First-principles data

Experiment gives unstrained CuGaSe2 (I-42d) a volume of 21.76 Å³/atom (293 K, diffraction). We ran DFT-PBEsol on chalcopyrite copper gallium diselenide (+1.6% axial strain in the [100] direction) and found that its volume is 21.6 A^3/atom.